Calculated properties

titanium nickelide in Immm by DFT-r2SCAN => volume 14 Å³ per atom [expt.: TiNi (P21/m): volume = 13.64 Å³/atom (diffraction)]
YSc2AlInN5 in C2/m by DFT-r2SCAN => formation energy -1.5 eV per atom
TaW3S4Se4 in Cm by r2SCAN+D3(BJ) => lattice constant a 25.32 Å, lattice constant b 3.276 Å, lattice constant c 5.667 Å, β of the conventional cell 95.18 °
Sc3NiAl3Si2 in P-62m, (10-10)-oriented surface, t_film = 17.0 Å by DFT-HSE06 => work function 3.4 eV
Sc3ZnGa3Ge2 in P-62m by r2SCAN+D3(BJ) => volume 17 Å³ per atom
MoSi2-type Au2Al in I4/mmm, (100)-oriented surface, t_film = 11.7 Å by DFT-r2SCAN => surface energy 1.3 J/m²
CrGaSe3 in Cmc21, sheet, 1 layer by DFT-HSE06 => net magnetic moment 0.6 μB per atom
ScPdGa4 in P2_1/m, Hg(Ga) (10-fold site), 1 of 16 replaced by DFT-HSE06 => substitution energy 0.5 eV
RuInSn in P4/mbm by DFT-PBEsol => formation energy -0.1 eV per atom
MgZn6Se5Te2 in R3m, neutral Se vacancy (site 5 of 5), 42-atom cell, from the pure elements by PET-OMat-S+D3(BJ) (machine-learned potential) => formation energy 3.6 eV
In2GaTe2Se in I4mm, (100)-oriented surface, t_film = 6.3 Å by DFT-r2SCAN => mean distance to the nearest neighbour 2.779 Å, distance between the film's outermost nuclei 4.716 Å, shortest distance between two atoms 2.651 Å
MgSc2Zn in P4/mmm, neutral Sc-on-Zn antisite, 32-atom cell, from the pure elements by DFT-HSE06 (remark: doubtful: it includes the strain energy of another functional's geometry) => formation energy 1.5 eV